Within LDA, LaAuZnP2 (P3m1) is found to have a calculated band gap of 0.0 eV.
Within B1WC, Hg₃SSeTe (P3m1) (keeping the Cd₃SSeTe lattice) is found to have a calculated band gap of 0.0 eV.
In experiments on LiGaSe2 (I-42d), the band gap is 3.4 eV (powder, optical band gap). Within HSE06, lithium gallium selenide (I4̄2d) is found to have a calculated band gap of 3.2 eV.
Br2ICl (C2/m) was studied in DD-PBE0, where its calculated band gap equals 1.8 eV.